Relaxed structures from a DFT study of Ni on Li's site in LiTaO3 (R3c)

They can include metastable forms and reference structures, such as a clean host or a free molecule. Learned potentials proposed many of the starting structures, and made any amorphous part.

A periodic cell (Li15NiO48Ta16, charge +1, atomic moments summing to 1.9 μB), relaxed in r2SCAN with forces of up to 0.50 eV/Å left:
80
Lattice="5.1374 -8.8982 0 -5.1374 -8.8982 0 -5.1374 -2.9661 -9.201" pbc="T T T"
Li -7.684 -16.301 -9.171
Li -2.587 -16.308 -9.173
Li -5.127 -11.886 -9.175
Ni 0.002 -11.862 -8.973
Ta -5.138 -14.831 -8.482
Ta -7.659 -10.362 -8.495
Ta -2.609 -10.352 -8.492
Ta -5.143 -5.982 -8.493
O -4.237 -19.504 -7.563
O -1.535 -11.714 -7.56
O -4.491 -4.373 -7.563
O -4.127 -16.148 -7.524
O -6.785 -15.042 -7.526
O -1.643 -15.037 -7.522
O -4.495 -13.291 -7.53
O -6.701 -11.699 -7.522
O -4.208 -10.586 -7.515
O -7.062 -8.853 -7.52
O -1.922 -8.848 -7.53
O -4.135 -7.251 -7.513
Li -2.574 -13.353 -6.884
Li 0 -8.886 -6.882
Li -2.565 -4.452 -6.889
Li -5.135 -8.897 -6.828
Ta -2.576 -16.314 -6.173
Ta -5.134 -11.876 -6.173
Ta -2.56 -7.414 -6.172
Ta 0.003 -11.867 -6.108
O -3.583 -17.64 -5.227
O -3.21 -14.777 -5.222
O -6.139 -13.189 -5.216
O -0.988 -13.205 -5.21
O -3.481 -12.079 -5.224
O -5.77 -10.332 -5.231
O -0.662 -10.335 -5.213
O -3.57 -8.731 -5.225
O -6.063 -7.625 -5.224
O -0.918 -7.622 -5.216
O -3.203 -5.868 -5.231
O -3.481 -3.15 -5.206
Li -2.548 -19.257 -4.567
Li -2.593 -10.377 -4.564
Li -5.122 -5.957 -4.567
Li 0.004 -5.931 -4.59
Ta -2.573 -13.357 -3.875
Ta -5.138 -8.9 -3.885
Ta -0.005 -8.891 -3.875
Ta -2.558 -4.448 -3.875
O -1.651 -18.007 -2.934
O -1.57 -14.672 -2.904
O -4.218 -13.558 -2.916
O 0.929 -13.552 -2.921
O -1.925 -11.819 -2.924
O -4.125 -10.221 -2.933
O 1.001 -10.214 -2.917
O -1.645 -9.096 -2.906
O -4.491 -7.356 -2.94
O 0.646 -7.361 -2.918
O -1.56 -5.771 -2.915
O -1.914 -2.919 -2.911
Li -5.125 -11.852 -2.288
Li 0.001 -11.863 -2.262
Li -2.577 -7.41 -2.298
Li 2.58 -7.426 -2.287
Ta 0.019 -14.823 -1.597
Ta -2.566 -10.402 -1.596
Ta 2.555 -10.378 -1.596
Ta 0.001 -5.934 -1.6
O -0.963 -16.186 -0.618
O -0.631 -13.303 -0.625
O -3.582 -11.711 -0.632
O 1.571 -11.694 -0.619
O -0.931 -10.589 -0.619
O -3.261 -8.867 -0.617
O 1.93 -8.834 -0.635
O -1.002 -7.267 -0.629
O -3.478 -6.143 -0.629
O 1.655 -6.132 -0.623
O -0.649 -4.394 -0.629
O -0.912 -1.637 -0.612

A periodic cell (Li15NiO48Ta16, charge +3), relaxed in r2SCAN with forces of up to 0.11 eV/Å left:
80
Lattice="5.1374 -8.8982 0 -5.1374 -8.8982 0 -5.1374 -2.9661 -9.201" pbc="T T T"
Li -5.152 -11.797 -9.168
Li -2.625 -7.457 -9.164
Li -7.638 -7.44 -9.17
Ta -5.136 -14.831 -8.465
Ta -2.534 -10.457 -8.465
Ta -7.795 -10.376 -8.463
Ta -5.093 -5.865 -8.46
Li -5.136 -8.895 -7.783
O -1.608 -15.008 -7.502
O -6.74 -11.679 -7.504
O -4.213 -10.612 -7.501
O -1.921 -8.899 -7.503
O -7.08 -8.84 -7.507
O -4.117 -7.243 -7.505
O -4.209 -19.419 -7.374
O -4.137 -16.131 -7.444
O -6.763 -15.048 -7.447
O -4.512 -13.32 -7.443
O -1.624 -11.735 -7.378
O -4.429 -4.436 -7.382
Li -2.588 -13.38 -6.855
Li -7.664 -13.346 -6.862
Li -0.019 -8.867 -6.85
Ta -2.584 -16.311 -6.216
Ta -5.136 -11.881 -6.22
Ta -0.002 -11.871 -6.231
Ta -2.554 -7.403 -6.219
O -3.514 -17.581 -5.153
O -3.194 -14.749 -5.215
O -6.173 -13.195 -5.216
O -0.909 -7.648 -5.205
O -3.198 -5.961 -5.155
O -1.006 -13.102 -5.08
O -3.569 -12.044 -5.149
O -5.895 -10.371 -5.139
O -0.562 -10.368 -5.085
O -3.491 -8.817 -5.144
O -6.032 -7.516 -5.141
O -3.563 -3.219 -5.073
Li -5.134 -14.831 -4.655
Li 0.023 -14.689 -4.654
Li -2.454 -10.473 -4.668
Li 2.431 -10.429 -4.663
Ta -5.136 -8.903 -4.215
Ta -2.623 -13.394 -3.875
Ta -0.016 -8.833 -3.873
Ta -2.502 -4.468 -3.881
Li 0.002 -11.863 -3.331
O 0.912 -13.667 -2.918
O -4.24 -13.537 -2.867
O -2.008 -11.749 -2.925
O 1.103 -10.177 -2.919
O 0.677 -7.347 -2.876
O -1.561 -5.801 -2.87
O -1.597 -14.641 -2.83
O -1.602 -9.086 -2.822
O -1.929 -2.962 -2.83
O -1.456 -17.939 -2.687
O -4.284 -10.091 -2.69
O -4.535 -7.572 -2.686
Li 2.56 -7.391 -2.251
Li -2.545 -7.415 -2.249
Li -0.014 -2.986 -2.245
Ta -0.006 -14.714 -1.556
Ta -2.47 -10.44 -1.557
Ta 2.474 -10.443 -1.557
Ta -0.001 -5.937 -1.576
Ni -5.138 -8.899 -1.513
O -0.904 -16.324 -0.634
O -3.524 -11.686 -0.555
O 1.917 -8.901 -0.559
O -3.403 -8.849 -0.638
O -1.042 -7.214 -0.551
O -3.532 -6.106 -0.553
O -0.586 -4.387 -0.553
O -0.829 -1.523 -0.631
O -0.705 -13.332 -0.498
O 1.613 -11.742 -0.505
O -0.921 -10.531 -0.497
O 1.63 -6.194 -0.545

A periodic cell (Li15NiO48Ta16, charge -1), relaxed in r2SCAN with forces of up to 0.21 eV/Å left:
80
Lattice="5.1374 -8.8982 0 -5.1374 -8.8982 0 -5.1374 -2.9661 -9.201" pbc="T T T"
Li -2.562 -7.46 -9.152
Li -5.214 -11.864 -9.146
Li -7.635 -7.359 -9.141
Ta -5.149 -14.872 -8.494
Ta -7.848 -10.385 -8.53
Ta -5.131 -5.873 -8.47
Ta -2.617 -10.418 -8.428
O -4.148 -16.148 -7.479
O -6.795 -15.052 -7.518
O -1.644 -15.027 -7.519
O -4.537 -13.303 -7.527
O -6.761 -11.68 -7.52
O -4.28 -10.571 -7.5
O -1.942 -8.868 -7.5
O -7.089 -8.845 -7.514
O -4.144 -7.231 -7.511
O -4.465 -4.398 -7.46
O -1.641 -11.7 -7.403
O -4.217 -19.392 -7.319
Li -5.175 -8.889 -6.931
Li -2.615 -13.366 -6.828
Li -0.044 -8.857 -6.785
Li -2.561 -4.446 -6.842
Ta -2.555 -16.366 -6.207
Ta -5.186 -11.878 -6.198
Ta -0.016 -11.854 -6.169
Ta -2.59 -7.42 -6.179
O -3.571 -17.631 -5.184
O -3.21 -14.803 -5.22
O -6.176 -13.202 -5.23
O -1.007 -13.205 -5.201
O -3.54 -12.103 -5.215
O -5.808 -10.348 -5.192
O -0.666 -10.346 -5.155
O -3.578 -8.762 -5.231
O -6.056 -7.636 -5.218
O -0.932 -7.634 -5.209
O -3.213 -5.895 -5.207
O -3.513 -3.18 -5.159
Li -2.594 -10.422 -4.622
Li 2.547 -10.392 -4.569
Li 0.004 -14.838 -4.535
Li -0.019 -5.933 -4.541
Ta -2.569 -13.421 -3.899
Ta -5.143 -8.915 -3.894
Ta 0.004 -8.903 -3.862
Ta -2.585 -4.447 -3.862
O -4.439 -7.351 -3.007
O -1.641 -17.984 -2.894
O -1.541 -14.684 -2.907
O -4.204 -13.568 -2.903
O 0.929 -13.58 -2.898
O -1.899 -11.852 -2.94
O -4.12 -10.246 -2.942
O 1.014 -10.221 -2.896
O -1.637 -9.111 -2.908
O 0.639 -7.369 -2.894
O -1.55 -5.773 -2.931
O -1.919 -2.921 -2.893
Li 0.025 -11.918 -2.282
Li -2.493 -7.426 -2.325
Li 0.001 -2.998 -2.273
Li 2.558 -7.387 -2.233
Ta -2.529 -10.48 -1.651
Ta 0.078 -14.926 -1.552
Ta 2.572 -10.376 -1.556
Ta -0.026 -5.932 -1.544
O -3.118 -8.895 -0.666
O -1.194 -16.123 -0.644
O -0.612 -13.359 -0.579
O -3.57 -11.712 -0.614
O 1.586 -11.703 -0.592
O -0.913 -10.631 -0.637
O 1.882 -8.875 -0.574
O -1.025 -7.241 -0.608
O 1.593 -6.135 -0.558
O -3.361 -5.967 -0.622
O -0.631 -4.359 -0.622
O -0.906 -1.638 -0.6
Ni -4.879 -8.356 -0.514

A periodic cell (Li15NiO48Ta16, atomic moments summing to 1 μB), relaxed in r2SCAN with forces of up to 0.19 eV/Å left:
80
Lattice="5.1374 -8.8982 0 -5.1374 -8.8982 0 -5.1374 -2.9661 -9.201" pbc="T T T"
Li -5.149 -11.865 -9.176
Li -7.693 -7.412 -9.18
Li -2.572 -7.412 -9.184
Ni -5.081 -2.989 -9.024
Ta -5.136 -14.833 -8.5
Ta -7.735 -10.375 -8.469
Ta -2.588 -10.38 -8.504
Ta -5.135 -5.93 -8.502
O -1.54 -11.724 -7.555
O -4.122 -16.14 -7.527
O -6.781 -15.049 -7.534
O -1.628 -15.012 -7.521
O -4.497 -13.299 -7.537
O -6.713 -11.703 -7.526
O -4.206 -10.6 -7.528
O -1.918 -8.864 -7.532
O -7.041 -8.829 -7.542
O -4.129 -7.249 -7.534
O -4.441 -4.373 -7.544
O -4.148 -19.352 -7.332
Li -2.568 -13.346 -6.867
Li -5.135 -8.896 -6.879
Li -2.543 -4.462 -6.867
Li -0.011 -8.835 -6.829
Ta -2.557 -16.324 -6.198
Ta -5.143 -11.874 -6.19
Ta 0.008 -11.839 -6.167
Ta -2.577 -7.426 -6.198
O -3.575 -17.61 -5.21
O -3.199 -14.777 -5.237
O -6.143 -13.203 -5.238
O -0.996 -13.178 -5.22
O -3.499 -12.077 -5.226
O -5.782 -10.336 -5.239
O -0.68 -10.337 -5.192
O -3.578 -8.747 -5.239
O -6.052 -7.62 -5.226
O -0.921 -7.628 -5.237
O -3.207 -5.892 -5.234
O -3.493 -3.185 -5.199
Li 0.007 -14.829 -4.582
Li -2.591 -10.388 -4.57
Li 2.565 -10.377 -4.595
Li 0.013 -5.94 -4.584
Ta -2.568 -13.359 -3.895
Ta -5.141 -8.9 -3.891
Ta -0.017 -8.9 -3.886
Ta -2.568 -4.46 -3.889
O -1.656 -18.012 -2.945
O -1.567 -14.679 -2.919
O -4.209 -13.564 -2.927
O 0.926 -13.569 -2.925
O -1.926 -11.818 -2.929
O -4.131 -10.227 -2.94
O 0.99 -10.229 -2.94
O -1.656 -9.085 -2.91
O -4.483 -7.371 -2.935
O 0.642 -7.37 -2.925
O -1.558 -5.78 -2.915
O -1.918 -2.93 -2.943
Li -0.002 -11.876 -2.285
Li -2.566 -7.406 -2.271
Li 2.557 -7.429 -2.301
Li -0.004 -2.97 -2.279
Ta 0.004 -14.835 -1.596
Ta -2.565 -10.397 -1.607
Ta 2.549 -10.398 -1.614
Ta -0.005 -5.95 -1.587
O -0.95 -1.756 -0.664
O -0.957 -16.191 -0.623
O -0.65 -13.313 -0.629
O -3.575 -11.713 -0.64
O 1.546 -11.719 -0.644
O -0.931 -10.587 -0.624
O 1.933 -8.854 -0.634
O -3.218 -8.849 -0.627
O -1.002 -7.25 -0.611
O 1.668 -6.153 -0.632
O -3.49 -6.141 -0.615
O -0.623 -4.414 -0.615

A periodic cell (Li15NiO48Ta16, charge +2, atomic moments summing to 1 μB), relaxed in r2SCAN with forces of up to 0.47 eV/Å left:
80
Lattice="5.1374 -8.8982 0 -5.1374 -8.8982 0 -5.1374 -2.9661 -9.201" pbc="T T T"
Li -7.665 -16.273 -9.169
Li -2.611 -16.3 -9.174
Li -5.107 -11.91 -9.178
Ni 0.013 -11.875 -8.899
Ta -5.139 -14.832 -8.478
Ta -7.617 -10.373 -8.537
Ta -2.617 -10.298 -8.536
Ta -5.139 -6.003 -8.478
O -4.292 -19.585 -7.657
O -1.446 -11.73 -7.657
O -4.132 -16.155 -7.526
O -1.651 -15.059 -7.528
O -6.785 -15.043 -7.523
O -4.492 -13.29 -7.532
O -6.694 -11.701 -7.527
O -4.166 -10.602 -7.507
O -7.103 -8.892 -7.505
O -1.918 -8.842 -7.526
O -4.138 -7.256 -7.504
O -4.489 -4.401 -7.52
Li -5.145 -17.79 -6.914
Li -7.676 -13.354 -6.896
Li -2.57 -13.363 -6.931
Li -5.137 -8.908 -6.787
Ta -2.591 -16.314 -6.166
Ta -5.124 -11.885 -6.169
Ta -2.557 -7.399 -6.16
Ta 0.015 -11.893 -6.066
O -3.602 -17.65 -5.227
O -3.221 -14.786 -5.209
O -6.134 -13.181 -5.203
O -0.986 -13.22 -5.201
O -3.462 -12.087 -5.231
O -5.756 -10.33 -5.241
O -0.669 -10.349 -5.214
O -3.572 -8.723 -5.226
O -6.073 -7.636 -5.235
O -0.925 -7.623 -5.196
O -3.194 -5.853 -5.222
O -3.464 -3.118 -5.194
Li -2.525 -19.227 -4.561
Li -5.143 -14.83 -4.619
Li -2.615 -10.375 -4.57
Li -5.112 -5.979 -4.57
Ta -2.576 -13.369 -3.875
Ta -5.136 -8.895 -3.886
Ta -0.014 -8.888 -3.864
Ta -2.553 -4.43 -3.862
O -4.495 -7.344 -2.956
O -1.652 -18.007 -2.945
O -1.573 -14.672 -2.901
O -4.224 -13.559 -2.911
O 0.935 -13.536 -2.916
O -1.94 -11.826 -2.903
O -4.122 -10.224 -2.944
O 1.005 -10.202 -2.894
O -1.656 -9.095 -2.88
O 0.636 -7.361 -2.909
O -1.561 -5.763 -2.906
O -1.896 -2.91 -2.878
Li -2.598 -7.39 -2.353
Li -2.562 -16.332 -2.33
Li -5.105 -11.846 -2.322
Li 0.002 -11.857 -2.243
Ta 0.024 -14.822 -1.597
Ta -2.58 -10.425 -1.601
Ta 2.557 -10.351 -1.591
Ta -0.008 -5.917 -1.62
O -0.951 -16.18 -0.612
O -0.616 -13.294 -0.63
O -3.598 -11.721 -0.633
O 1.588 -11.666 -0.603
O -0.954 -10.584 -0.609
O -3.386 -8.909 -0.567
O 1.931 -8.811 -0.647
O -1.008 -7.29 -0.641
O -3.467 -6.158 -0.644
O 1.648 -6.111 -0.62
O -0.663 -4.383 -0.63
O -0.873 -1.52 -0.553

A periodic cell (Li15NiO48Ta16, charge +2, atomic moments summing to 2.9 μB), relaxed in r2SCAN with forces of up to 0.51 eV/Å left:
80
Lattice="5.1374 -8.8982 0 -5.1374 -8.8982 0 -5.1374 -2.9661 -9.201" pbc="T T T"
Li -7.671 -16.281 -9.179
Li -2.599 -16.299 -9.173
Li -5.121 -11.899 -9.168
Ni -0.015 -11.901 -9.012
Ta -5.142 -14.833 -8.471
Ta -7.636 -10.361 -8.501
Ta -2.618 -10.318 -8.504
Ta -5.136 -6.017 -8.485
O -4.255 -19.545 -7.598
O -1.495 -11.706 -7.599
O -4.504 -4.373 -7.576
O -4.128 -16.15 -7.519
O -6.791 -15.042 -7.525
O -1.647 -15.041 -7.53
O -4.492 -13.291 -7.529
O -6.694 -11.699 -7.52
O -4.187 -10.589 -7.504
O -7.076 -8.865 -7.507
O -1.914 -8.841 -7.524
O -4.137 -7.261 -7.501
Li -5.133 -17.791 -6.914
Li -2.572 -13.352 -6.914
Li -7.693 -13.348 -6.907
Li -5.136 -8.906 -6.781
Ta -2.58 -16.311 -6.167
Ta -5.129 -11.88 -6.166
Ta -2.557 -7.407 -6.163
Ta 0.012 -11.87 -6.092
O -3.591 -17.641 -5.222
O -3.214 -14.78 -5.211
O -6.135 -13.184 -5.202
O -0.984 -13.208 -5.207
O -3.473 -12.084 -5.22
O -5.758 -10.328 -5.236
O -0.667 -10.336 -5.215
O -3.57 -8.724 -5.221
O -6.065 -7.629 -5.228
O -0.918 -7.61 -5.197
O -3.198 -5.861 -5.224
O -3.474 -3.138 -5.197
Li -5.132 -14.819 -4.607
Li -2.609 -10.379 -4.576
Li -7.67 -10.34 -4.587
Li -5.114 -5.967 -4.568
Ta -2.568 -13.367 -3.877
Ta -5.141 -8.898 -3.883
Ta -0.02 -8.877 -3.883
Ta -2.551 -4.437 -3.87
O -1.659 -18.01 -2.942
O -1.565 -14.673 -2.896
O -4.213 -13.566 -2.91
O 0.938 -13.551 -2.907
O -1.933 -11.823 -2.907
O -4.125 -10.22 -2.934
O 0.986 -10.22 -2.908
O -1.653 -9.093 -2.89
O -4.492 -7.355 -2.942
O 0.645 -7.371 -2.903
O -1.558 -5.768 -2.908
O -1.9 -2.914 -2.885
Li -2.555 -16.327 -2.317
Li -5.102 -11.863 -2.338
Li -2.588 -7.391 -2.333
Li -0.012 -11.879 -2.25
Ta 0.031 -14.817 -1.598
Ta -2.564 -10.419 -1.605
Ta 2.499 -10.364 -1.628
Ta -0.001 -5.931 -1.607
O -0.931 -16.222 -0.606
O -0.623 -13.305 -0.622
O -3.6 -11.706 -0.631
O 1.575 -11.683 -0.611
O -0.943 -10.591 -0.612
O -3.329 -8.886 -0.586
O 1.934 -8.832 -0.628
O -1.005 -7.276 -0.628
O -3.475 -6.15 -0.626
O 1.66 -6.124 -0.622
O -0.655 -4.385 -0.629
O -0.896 -1.543 -0.577

A periodic cell (Li15NiO48Ta16, charge +2, atomic moments summing to 1 μB), relaxed in r2SCAN with forces of up to 0.34 eV/Å left:
80
Lattice="5.1374 -8.8982 0 -5.1374 -8.8982 0 -5.1374 -2.9661 -9.201" pbc="T T T"
Li -5.145 -11.807 -9.16
Li -7.659 -7.448 -9.152
Li -2.623 -7.443 -9.157
Ta -5.137 -14.821 -8.465
Ta -7.796 -10.389 -8.466
Ta -2.518 -10.428 -8.466
Ta -5.105 -5.867 -8.459
Li -5.137 -8.89 -7.725
O -1.607 -15.015 -7.489
O -6.747 -11.68 -7.501
O -4.224 -10.607 -7.5
O -1.92 -8.885 -7.486
O -7.089 -8.841 -7.519
O -4.11 -7.243 -7.51
O -4.221 -19.424 -7.391
O -4.133 -16.122 -7.448
O -6.769 -15.038 -7.45
O -4.519 -13.306 -7.449
O -1.623 -11.732 -7.393
O -4.431 -4.433 -7.397
Li -2.598 -13.376 -6.845
Li -7.666 -13.338 -6.845
Li -0.012 -8.859 -6.842
Ta -2.559 -16.322 -6.202
Ta -0.01 -11.875 -6.222
Ta -5.138 -11.848 -6.21
Ta -2.557 -7.398 -6.213
O -3.527 -17.597 -5.168
O -3.195 -14.761 -5.213
O -6.176 -13.188 -5.216
O -3.555 -12.054 -5.16
O -3.49 -8.8 -5.167
O -0.907 -7.64 -5.2
O -3.209 -5.948 -5.158
O -1.003 -13.128 -5.107
O -5.887 -10.366 -5.13
O -0.578 -10.374 -5.089
O -6.041 -7.561 -5.131
O -3.558 -3.207 -5.092
Li 2.457 -10.425 -4.655
Li -5.136 -14.82 -4.642
Li 0.01 -14.738 -4.618
Li -2.484 -10.454 -4.636
Ta -5.086 -8.926 -4.142
Ta -2.618 -13.39 -3.88
Ta -0.006 -8.837 -3.875
Ta -2.515 -4.464 -3.882
Li 0.02 -11.857 -3.304
O -1.594 -14.648 -2.851
O 0.915 -13.631 -2.915
O -4.237 -13.542 -2.868
O -1.951 -11.791 -2.922
O 1.104 -10.176 -2.923
O 0.683 -7.351 -2.875
O -1.564 -5.799 -2.881
O -4.175 -10.169 -2.823
O -1.594 -9.087 -2.829
O -1.928 -2.954 -2.842
O -1.447 -17.955 -2.661
O -4.53 -7.525 -2.73
Li -2.564 -7.416 -2.265
Li -0.001 -2.968 -2.276
Li 2.579 -7.391 -2.242
Ta -0.011 -14.716 -1.561
Ta -2.491 -10.459 -1.601
Ta 2.483 -10.439 -1.552
Ta -0.014 -5.94 -1.568
Ni -5.133 -8.904 -1.462
O -0.987 -16.204 -0.608
O -3.538 -11.693 -0.574
O -3.39 -8.857 -0.64
O 1.918 -8.898 -0.554
O -1.049 -7.232 -0.565
O -3.536 -6.112 -0.56
O -0.844 -1.59 -0.622
O -0.704 -13.316 -0.509
O 1.612 -11.74 -0.507
O -0.939 -10.531 -0.511
O 1.601 -6.175 -0.529
O -0.606 -4.404 -0.545

A periodic cell (Li15NiO48Ta16, atomic moments summing to 1 μB), relaxed in r2SCAN with forces of up to 0.22 eV/Å left:
80
Lattice="5.1374 -8.8982 0 -5.1374 -8.8982 0 -5.1374 -2.9661 -9.201" pbc="T T T"
Li -2.583 -16.268 -9.186
Li -5.176 -11.83 -9.159
Li -2.545 -7.448 -9.167
Ta -5.16 -14.808 -8.487
Ta -2.563 -10.39 -8.492
Ta -5.143 -5.963 -8.513
Ta -7.713 -10.317 -8.446
O -4.472 -4.328 -7.62
O -4.127 -16.119 -7.517
O -6.794 -15.027 -7.508
O -1.626 -15.007 -7.508
O -4.502 -13.283 -7.52
O -6.716 -11.667 -7.511
O -1.609 -11.694 -7.471
O -4.216 -10.577 -7.527
O -7.019 -8.796 -7.512
O -1.94 -8.834 -7.535
O -4.155 -7.245 -7.496
O -4.183 -19.384 -7.424
Li -2.575 -13.342 -6.875
Li -5.126 -8.896 -6.871
Li -0.015 -8.843 -6.858
Li -2.562 -4.421 -6.856
Ta -2.572 -16.293 -6.18
Ta -5.138 -11.845 -6.187
Ta -0.011 -11.83 -6.208
Ta -2.587 -7.411 -6.184
O -3.573 -17.602 -5.21
O -3.209 -14.747 -5.232
O -6.15 -13.167 -5.227
O -0.993 -13.163 -5.221
O -3.503 -12.041 -5.206
O -5.786 -10.31 -5.224
O -0.657 -10.312 -5.229
O -3.58 -8.731 -5.213
O -6.068 -7.588 -5.191
O -0.93 -7.604 -5.225
O -3.227 -5.873 -5.23
O -3.509 -3.181 -5.231
Li -0.004 -14.797 -4.552
Li -2.563 -10.364 -4.584
Li 2.554 -10.379 -4.616
Li -0.004 -5.898 -4.569
Ta -2.565 -13.333 -3.893
Ta -5.16 -8.875 -3.887
Ta -0.04 -8.878 -3.894
Ta -2.587 -4.444 -3.888
O -1.667 -17.986 -2.918
O -1.566 -14.647 -2.914
O 0.913 -13.553 -2.918
O -4.213 -13.538 -2.939
O -1.934 -11.787 -2.925
O -4.175 -10.206 -2.89
O 0.962 -10.221 -2.937
O -1.662 -9.105 -2.932
O -4.488 -7.365 -2.904
O 0.634 -7.356 -2.923
O -1.563 -5.751 -2.923
O -1.953 -2.898 -2.943
Li -0.053 -2.984 -2.351
Li -0.023 -11.872 -2.275
Li 2.56 -7.388 -2.273
Li -2.547 -7.407 -2.235
Ta -0.003 -14.83 -1.567
Ta -2.607 -10.408 -1.584
Ta 2.485 -10.365 -1.623
Ta 0.014 -5.928 -1.588
O -3.064 -8.726 -0.666
O -0.993 -16.167 -0.623
O -0.653 -13.298 -0.61
O -3.533 -11.796 -0.618
O 1.523 -11.7 -0.64
O -0.958 -10.576 -0.597
O 1.897 -8.835 -0.63
O -0.979 -7.195 -0.59
O -3.496 -6.095 -0.59
O 1.662 -6.129 -0.634
O -0.649 -4.379 -0.635
O -1.022 -1.732 -0.619
Ni -4.819 -9.305 -0.241

A periodic cell (Li15NiO48Ta16, charge -1), relaxed in r2SCAN with forces of up to 0.28 eV/Å left:
80
Lattice="5.1374 -8.8982 0 -5.1374 -8.8982 0 -5.1374 -2.9661 -9.201" pbc="T T T"
Li -2.56 -7.484 -9.171
Li -2.576 -16.24 -9.138
Li -5.143 -11.848 -9.145
Ni -9.278 -12.29 -8.674
Ta -5.108 -5.939 -8.559
Ta -5.164 -14.819 -8.477
Ta -2.528 -10.413 -8.469
Ta -7.67 -10.327 -8.531
O -1.652 -15.07 -7.553
O -4.21 -19.465 -7.484
O -4.154 -16.133 -7.512
O -6.799 -15.025 -7.495
O -4.5 -13.289 -7.511
O -1.606 -11.727 -7.451
O -6.666 -11.648 -7.524
O -4.196 -10.572 -7.504
O -1.913 -8.854 -7.513
O -7.053 -8.839 -7.493
O -4.128 -7.287 -7.529
O -4.562 -4.563 -7.296
Li -2.563 -13.383 -6.862
Li -5.137 -8.891 -6.91
Li 0.001 -8.858 -6.833
Li -2.51 -4.439 -6.778
Ta -2.565 -16.293 -6.189
Ta -5.136 -11.838 -6.181
Ta -0.015 -11.828 -6.166
Ta -2.602 -7.426 -6.191
O -3.592 -17.62 -5.235
O -3.212 -14.756 -5.235
O -6.158 -13.172 -5.234
O -1.024 -13.15 -5.153
O -3.51 -12.037 -5.184
O -5.794 -10.311 -5.207
O -0.681 -10.32 -5.199
O -3.582 -8.735 -5.188
O -6.07 -7.597 -5.195
O -0.945 -7.62 -5.211
O -3.218 -5.889 -5.211
O -3.494 -3.164 -5.222
Li -0.017 -14.795 -4.572
Li 2.543 -10.366 -4.585
Li -0.003 -5.92 -4.576
Li -2.567 -10.366 -4.493
Ta -2.571 -13.319 -3.869
Ta -5.16 -8.882 -3.865
Ta -0.034 -8.896 -3.872
Ta -2.586 -4.452 -3.874
O -4.256 -13.569 -2.951
O -1.673 -17.978 -2.91
O -1.582 -14.649 -2.899
O 0.907 -13.529 -2.919
O -1.961 -11.802 -2.883
O -4.179 -10.212 -2.885
O 0.991 -10.227 -2.932
O -1.653 -9.154 -2.919
O 0.638 -7.373 -2.917
O -4.509 -7.336 -2.925
O -1.585 -5.778 -2.924
O -1.938 -2.911 -2.944
Li -0.034 -11.845 -2.265
Li -2.565 -7.44 -2.347
Li -0.035 -2.981 -2.304
Li 2.563 -7.387 -2.236
Ta -0.006 -14.825 -1.565
Ta 2.55 -10.377 -1.594
Ta 0.018 -5.918 -1.585
Ta -2.663 -10.409 -1.506
O -3.151 -8.644 -0.855
O -3.596 -11.944 -0.731
O -0.978 -1.808 -0.661
O -1.041 -16.09 -0.617
O -0.656 -13.271 -0.621
O 1.508 -11.672 -0.627
O -1.005 -10.558 -0.558
O 1.928 -8.85 -0.603
O -0.964 -7.245 -0.603
O 1.638 -6.154 -0.613
O -3.504 -6.058 -0.576
O -0.7 -4.453 -0.608

A periodic cell (Li15NiO48Ta16, charge +3), relaxed in r2SCAN:
80
Lattice="5.1374 -8.8982 0 -5.1374 -8.8982 0 -5.1374 -2.9661 -9.201" pbc="T T T"
Li -7.66 -16.252 -9.17
Li -2.642 -16.304 -9.172
Li -5.098 -11.932 -9.177
Ni 0.005 -11.867 -8.84
Ta -5.138 -14.83 -8.475
Ta -7.593 -10.38 -8.537
Ta -2.624 -10.288 -8.532
Ta -5.188 -6.032 -8.539
O -4.295 -19.579 -7.646
O -1.444 -11.729 -7.643
O -4.528 -4.286 -7.646
O -4.13 -16.15 -7.523
O -1.657 -15.055 -7.525
O -6.785 -15.035 -7.523
O -4.491 -13.291 -7.53
O -6.681 -11.703 -7.521
O -4.149 -10.602 -7.497
O -7.108 -8.897 -7.5
O -1.928 -8.827 -7.531
O -4.148 -7.194 -7.501
Li -5.157 -17.762 -6.93
Li -2.582 -13.384 -6.931
Li -7.665 -13.34 -6.931
Li -5.134 -8.896 -6.762
Ta -2.598 -16.323 -6.163
Ta -5.112 -11.89 -6.161
Ta -2.56 -7.384 -6.162
Ta 0.002 -11.867 -6.037
O -3.619 -17.652 -5.226
O -3.212 -14.793 -5.193
O -6.128 -13.179 -5.188
O -0.959 -13.234 -5.191
O -3.453 -12.103 -5.219
O -5.745 -10.334 -5.243
O -0.701 -10.347 -5.195
O -3.582 -8.707 -5.239
O -6.077 -7.643 -5.236
O -0.934 -7.615 -5.187
O -3.201 -5.833 -5.228
O -3.471 -3.114 -5.191
Li -5.137 -14.828 -4.647
Li -2.647 -10.371 -4.573
Li -7.653 -10.317 -4.576
Li -5.103 -6.003 -4.574
Ta -2.562 -13.386 -3.865
Ta -5.138 -8.898 -3.89
Ta -0.031 -8.886 -3.866
Ta -2.542 -4.427 -3.863
O -1.658 -18.015 -2.958
O -4.113 -10.222 -2.956
O -4.496 -7.346 -2.96
O -1.574 -14.692 -2.863
O -4.214 -13.561 -2.902
O 0.948 -13.555 -2.886
O -1.936 -11.834 -2.892
O 0.995 -10.198 -2.887
O -1.659 -9.085 -2.866
O 0.64 -7.363 -2.905
O -1.556 -5.766 -2.903
O -1.898 -2.912 -2.872
Li -2.569 -16.358 -2.372
Li -5.096 -11.841 -2.383
Li -2.604 -7.386 -2.381
Li 0.002 -11.864 -2.226
Ta 0.051 -14.828 -1.598
Ta -2.586 -10.431 -1.604
Ta 2.54 -10.341 -1.601
Ta 0.004 -5.934 -1.645
O 1.939 -8.796 -0.652
O -0.61 -13.329 -0.611
O -3.617 -11.721 -0.647
O 1.581 -11.66 -0.606
O -0.963 -10.595 -0.606
O -0.988 -7.294 -0.632
O -3.449 -6.169 -0.646
O 1.673 -6.11 -0.627
O -0.68 -4.394 -0.633
O -0.839 -16.307 -0.54
O -3.424 -8.911 -0.544
O -0.869 -1.478 -0.54
